We ran HSE06 hybrid DFT on Pt5NiAs [P4/mmm] (remark: doubtful: it includes the strain energy of another functional's geometry) and found that its energy of formation is -0.3 eV/atom.
We ran SevenNet-0 (machine-learned potential) on CoNiIr [P3m1] (remark: without LO-TO splitting) and found that its top optical phonon is 249 cm-1.
We ran DD-r2SCANH on Sr2ZnO3 [P-3m1] (using the Ca2ZnO3 cell parameters) and found that its computed band gap is 5.7 eV.
When C6H6O4 [P21] (at p = 1 GPa) is calculated with r2SCAN+D3(BJ), the computed band gap is 3.6 eV.
We ran r2SCAN meta-GGA on ordered Y2Hf1.5Zr1.5O9 [Cm] (at p = 2.5 GPa) (remark: doubtful) and found that its mean electron mass is 0.96 m_e.
We ran DFT-LDA on CoNiCu [P3m1] (at p = 12 GPa) and found that its net moment is 0.6 μB/atom.
We ran HSE06 hybrid DFT on BaTl2Se2O8 [R-3m] and found that its computed smallest direct gap is 5.676 eV, its shear modulus (Hill average) is 4.25 GPa, its Young's modulus (Hill average) is 12.02 GPa, its elastic constant C11 is 32.09 GPa, its elastic constant C12 is 30.00 GPa and its elastic constant C13 is 13.83 GPa.
When NiAg2Mn2O6 [R3] (at 6 GPa) is calculated with r2SCAN meta-GGA, the net moment is 0.2 μB/atom.
When IrPtCuAl3 [Pmm2] is calculated with HSE06 hybrid DFT, the computed band gap is 0.0 eV.
We ran DFT (PBEsol) on Sr2CoO3Cl [P4/nmm] (spin-paired calculation) and found that its volume is 15 Å³/atom. In the lab, Sr2CoO3Cl (P4/nmm) shows a volume of 15.22 Å³/atom (diffraction).
We ran WC on Nb2Au4Cd3 [P-3m1] (using the Zr2Au4Cd3 cell parameters) and found that its density of states within about 0.2 eV of the Fermi level is 0.628 states/eV per atom.
We ran SCAN on Sn2TiS3Te3 [P3m1] and found that its computed band gap is 0.0 eV.
We ran HSE06@PBE on an isolated sheet of SnS2 (strained +1% along both in-plane axes) and found that its ionization energy is 7.4 eV.
We ran DFT-LDA on CdBiI [P21/m] and found that its bulk modulus is 21 GPa.
We ran r2SCAN+D3(BJ) on TaW3SSe7 [P3m1] and found that its volume is 21 Å³/atom.
We ran MS2 on Pb3SnS2Se2 [Pmm2] (remark: doubtful: it includes the strain energy of another functional's geometry) and found that its energy of formation is -0.5 eV/atom.
When Mn4Fe5Si3 [Imm2] is calculated with DFT (PBEsol), the net moment is 0.6 μB/atom.
We ran DFT (PBEsol) on AgGaTe2 [I-42d] (uniaxial strain ∥ [110]: +1%, transverse dimensions constant) (remark: doubtful: the gap is so narrow that the bands may be inverted) and found that its mean electron mass is 0.03 m_e.
When Sr4In2P [I41/amd] is calculated with MACE-MPA-0 (machine-learned potential), the volume is 38 Å³/atom.
When VZnHgGa [Pmma] is calculated with r2SCAN meta-GGA, the density is 10.22 g/cm³ and the mean distance to the nearest neighbour is 2.675 Å.
When MgCr2O4 [Fd-3m] is calculated with DFT (PBEsol) (remark: not the ground state), the shear modulus (Hill average) is 72.32 GPa, the Young's modulus (Hill average) is 192.2 GPa, the elastic constant C11 is 250.6 GPa, the elastic constant C12 is 155.9 GPa, the elastic constant C44 is 96.07 GPa and the largest spin moment on one atom is 2.835 μB. In experiments on MgCr2O4 (Fd-3m), the ordered moment is 2.63 μB (for Cr, 4.2 K).
We ran DFT (PBEsol) on Mn5Cu [Cmmm] and found that its net moment is 0.0 μB/atom.
When tetragonal PtS is calculated with SOGGA, the energy of formation is -0.4 eV/atom. In the lab, it shows a formation enthalpy of -81.6 kJ/mol (cooperite).
When Sc2Ni9Ga [P4/mmm] is calculated with MACE-MPA-0 (machine-learned potential), the lowest optical phonon at the zone centre (negative if imaginary) is 93.26 cm⁻¹.